First-principles data

- PdRb2F6 (No. 164): GGA-PBEsol (remark: without LO-TO splitting) maximum zone-center phonon frequency (no LO-TO splitting) 576 1/cm
- Cu3Ti2Hf (No. 164): LDA magnetization M 0.26 μB per atom
- Ag2Pd4SrBa3 (No. 5): PET-OMAD-S (machine-learned potential) formation energy from the elements -0.45 eV/atom
- wurtzite-stannite Cu2MgSiS4: r²SCAN atomic volume 18.6 Å3/atom [experiment: volume 18.83 Å³/atom (293 K, diffraction)]
- InYI4 (No. 12): TPSS (remark: doubtful: it includes the strain energy of another functional's geometry) formation energy from the elements -1.20 eV/atom
- PbHfGe2O8 (No. 35): r²SCAN (remark: without LO-TO splitting) maximum zone-center phonon frequency (no LO-TO splitting) 803 1/cm
- Y4S4TeSe (No. 12): r²SCAN atomic volume 29.0 Å3/atom
- Al2Mo3W3C4 (No. 164): HSE06 atomic volume 12.3 Å3/atom
- ZnAl2S4 (R-3m): DD-r2SCANH calculated minimum direct band gap 3.305 eV
- PbPtSbO6 (No. 149): GGA-PBEsol formation energy from the elements -1.05 eV/atom
- TiNa2TeO6 (No. 225): MACE-MPA-0 (machine-learned potential) longitudinal sound speed in the polycrystalline material 8.005 km/s, shear sound speed (polycrystalline) 4.724 km/s, Debye temperature derived from elastic moduli 684.7 K
- CuHfSc2 (No. 123): GGA-PBEsol mean density of states in a window of roughly ±0.2 eV centred on EF 1.018 states/eV per atom, average Fermi velocity 2.798 10⁵ m/s, G_VRH 43.90 GPa, Young's modulus (Voigt–Reuss–Hill average) 112.7 GPa, C11 152.9 GPa, C12 44.59 GPa
- NbTaCa4As6 (No. 5): GGA-PBEsol formation energy from the elements -0.71 eV/atom
- γ′-AlNi3 (No. 221), biaxially strained by +1.2% in the (110) plane: HISS atomic volume 11.2 Å3/atom
- Au3NbTe4 (P-43m), -3% biaxial strain in the (110) plane: LDA (remark: doubtful) average electronic part of the relative permittivity 11.69, orientationally averaged refractive index in the long-wavelength limit 3.418
- MgK2GeO4 (No. 82): GGA-PBEsol atomic volume 15.4 Å3/atom